First-principles data

vdW-DF-cx predicts that AsCa$_3$Sb [Pmm2, no. 25] (+1% biaxial strain in the (001) plane) has a strain energy per atom of 1.479 meV/atom and a half-trace of the in-plane stress tensor (compression negative) of 0.658 GPa.
DFT (LDA) predicts that AuTlSe2 [I-4m2] (remark: doubtful: it relaxed to a cell whose proportions differ from the given one's by over 8%) has a min. optical phonon freq. at Γ (imag. as negative) of 43.19 cm-1.
SevenNet-l3i5 (machine-learned potential) gives Ni$_5$Sc [P6/mmm, no. 191] a V/N of 12.8 Å^3/atom. When Ni5Sc (P6/mmm) is measured, the volume is 12.34 Å³/atom (diffraction).
MACE-MPA-0+D3(BJ) (machine-learned potential) gives cubic LaAlO3 [Pm-3m] (+0.75% biaxial strain in the (001) plane) (remark: without LO-TO splitting) a highest phonon wavenumber at q = 0 (without LO–TO splitting) of 664 cm-1.
LAK predicts that MgSO4 [Cmcm] (-1.5% biaxial strain in the (001) plane) has a conduction-band effective mass of 0.48 m_e.
DFT-PBE predicts that a nanosheet of ordered Mg$_{0.5}$Cd$_{0.5}$Cl$_2$ has a min. optical phonon freq. at Γ (imag. as negative) of 68.83 cm-1.
DFT-PBEsol gives AlGaInP$_3$ [Pmm2, no. 25] a harmonic mean of the directional hole effective masses of 0.242 m_e.
DFT (LDA) gives a sheet of WSSe (+1.6% biaxial strain in its plane) a calculated bandgap energy of 1.62 eV.
DFT-PBE predicts that gamma-Ni$_2$O$_4$Si (spins ferromagnetic) has an a-axis length of 8.137 Å, a calculated density of 5.165 g/cc and a mean nearest-neighbor separation of 1.796 Å. Experiment gives Ni2O4Si (spinel, Fd-3m) a density of 5.346 g/cm³ (from X-ray cell). Experiment gives Ni2O4Si (Fd-3m) a = 8.045 Å (293 K, diffraction).
DFT-PBEsol predicts that HfN$_2$OSi [Cc, no. 9] (on the lattice of GeSiN2O) has a calculated bandgap energy of 3.55 eV.
rigid-ion Morse (force field) gives O$_8$Si$_3$Zr [Fmm2, no. 42] (-1.5% biaxial strain in the (100) plane) a V/N of 20.9 Å^3/atom.
PET-OMat-S (machine-learned potential) gives Cd$_4$O$_4$SbY [P4/mmm, no. 123] a V/N of 18.5 Å^3/atom.
DFT-PBE gives CaNbO$_6$Sc$_2$ [R32, no. 155] a V/N of 12.7 Å^3/atom.
HSE06@PBE predicts that 1T-HfSe$_2$ (-1.5% biaxial strain in the (0001) plane) has a calculated bandgap energy of 0.80 eV. As measured, unstrained HfSe2 (CdI2 type, P-3m1) has a band gap of 1.13 eV (indirect, optical absorption).
r2SCAN+rVV10 predicts that AlHfN$_3$Zr [P3m1, no. 156] (on the lattice of HfZrCrN3) has a mean density of states in a window of roughly ±0.4 eV centred on E$_F$ of 0.181 states/eV per atom.
DFT (LDA) predicts that O$_4$TiV [I-4m2, no. 119] has a V/N of 10.7 Å^3/atom.
DFT-PBE predicts that Ga2Al2N3As [Cm] (-1.5% uniaxial strain along [001]) has a mean density of states in a window of roughly ±0.2 eV centred on E$_F$ of 0.054 states/eV per atom, a strain energy per atom of 1.606 meV/atom and a uniaxial stress (tension positive) of -2.554 GPa.
MACE-MPA-0 (machine-learned potential) predicts that Ba2AsNbO6 [P4/mmm] has an E$_{form}$ of -2.51 eV per atom.
DFT-r2SCAN gives Co$_2$PdSi$_6$ [P-3m1, no. 164] a V/N of 13.5 Å^3/atom.
PET-MAD-S 1.6 (machine-learned potential) gives Li$_5$O$_5$Ta [C2/m, no. 12] (+0.75% uniaxial strain along [100]) a strain energy per atom of 0.264 meV/atom and a uniaxial stress (tension positive) of 1.159 GPa.
WC gives CrN$_3$TaTi [P-3m1, no. 164] a mean density of states in a window of roughly ±0.4 eV centred on E$_F$ of 0.420 states/eV per atom, a spin polarisation in the vicinity of the Fermi level of -6.26 % and a largest local spin magnetic moment μ$_{spin}$ of 2.194 μ_B.
PBE+D3(BJ) predicts that ordered Hf$_{0.5}$Ti$_{0.5}$I$_4$ [P2, no. 3] (+1% uniaxial strain along [010], other dimensions held) has a strain energy per atom of 0.160 meV/atom and a uniaxial stress (tension positive) of 0.196 GPa.
PBE+D3(BJ) gives W4S7Se [P3m1] (+1.6% uniaxial strain along [1-100]) an a-axis length of 3.203 Å, a c lattice constant of 24.36 Å, a calculated density of 8.045 g/cc, a mean nearest-neighbor separation of 2.419 Å, a shortest center-to-vertex distance in the Se coordination polyhedron of 2.521 Å and a longest center-to-vertex distance in the Se coordination polyhedron of 2.533 Å.
DFT-r2SCAN predicts that AlLu$_4$NbO$_{10}$ [Cc, no. 9] (-3.6% biaxial strain in the (100) plane) (remark: doubtful) has a harmonic mean of the directional hole effective masses of 4.389 m_e.